DFT results

At the r²SCAN+rVV10 level, K3CuFe2O5 (potassium copper iron oxide) (P1) shows a calculated minimum direct band gap of 2.32 eV. According to hybrid DFT (HSE06), W3Se2Br12 (P-1) has a calculated minimum direct band gap of 0.98 eV. According to hybrid DFT (HSE06), K2CdO2 (Pbcn) has a calculated minimum direct band gap of 2.84 eV. According to r²SCAN+rVV10, CsSbO2 (C2/c) has a calculated minimum direct band gap of 2.76 eV. According to hybrid DFT (HSE06), CsRbNa2H4 (cesium rubidium sodium hydride) (Cmc21) has a calculated minimum direct band gap of 3.81 eV. According to r²SCAN+U, Sr2MnTeO6 (P21/c) has a calculated minimum direct band gap of 1.78 eV. At the r²SCAN+rVV10 level, HgMnS2 (I-42d) shows a calculated minimum direct band gap of 1.27 eV. At the hybrid DFT (HSE06) level, Cs2GeI4 (Fmm2) shows a calculated minimum direct band gap of 1.46 eV. According to r²SCAN+rVV10, CsCu2Cl3 (cesium copper chloride) (Cmcm) has a calculated minimum direct band gap of 2.28 eV. When CsCu2Cl3 (Cmcm) is measured, the optical gap is 4.33 eV (film, 90 K, optical absorption). According to hybrid DFT (HSE06), Ba2HfSnO6 (barium hafnium tin oxide) (R-3m) has a calculated minimum direct band gap of 4.58 eV. According to hybrid DFT (HSE06), Rb2AuSn (I-42m) has a calculated minimum direct band gap of 0.94 eV. According to HSEsol, TlAg3S2 (thallium silver sulfide) (P-3m1) has a calculated minimum direct band gap of 2.12 eV, a calculated density of 6.54 g/cm3 and a decomposition energy (negative if stable) of 59 meV per atom. At the hybrid DFT (HSE06) level, Y3O4Cl (Cmcm) shows a calculated minimum direct band gap of 5.70 eV. According to hybrid DFT (HSE06), K3Ag(CN)3 (P-1) has a calculated minimum direct band gap of 3.19 eV. According to r²SCAN+rVV10, Bi2ZnO2Cl4 (P-4m2) has a calculated minimum direct band gap of 3.74 eV. According to hybrid DFT (HSE06), double perovskite Cs2BiCuCl6 has a calculated minimum direct band gap of 3.19 eV. According to hybrid DFT (HSE06), HfZrO2S2 (R-3m) has a calculated minimum direct band gap of 2.50 eV. According to hybrid DFT (HSE06), orthorhombic BaF2 has a calculated minimum direct band gap of 9.11 eV, a calculated density of 5.34 g/cm3 and a decomposition energy (negative if stable) of 40 meV per atom. Experiment gives it a density of 5.409 g/cm³ (orthorhombic). Experiment gives BaF2 (Fm-3m) a smallest direct gap of 11.0 eV (far-UV reflectance). According to hybrid DFT (HSE06), Y6PdI10 (P-1) has a calculated minimum direct band gap of 0.86 eV and a calculated band gap in the presence of spin-orbit coupling of 0.75 eV. At the hybrid DFT (HSE06) level, SnBr2 (tin bromide) (Pnma) shows a calculated minimum direct band gap of 3.10 eV. In the lab, SnBr2 (Pnma) shows a band gap of 3.4 eV. According to hybrid DFT (HSE06), Hg2SnF6 (mercury tin fluoride) (C2/m) has a calculated minimum direct band gap of 4.25 eV. According to PBE0, NaH2PO4 (Fdd2) has a calculated minimum direct band gap of 8.16 eV and a calculated density of 2.42 g/cm3. As measured, NaH2PO4 (P21/c) has a density of 2.36 g/cm³. At the hybrid DFT (HSE06) level, TaON (C2/m) shows a calculated minimum direct band gap of 3.66 eV. When TaON (C2/m) is measured, the smallest direct gap is 2.59 eV (powder, optical). According to hybrid DFT (HSE06), SeOBr2 (P21) has a calculated minimum direct band gap of 2.94 eV.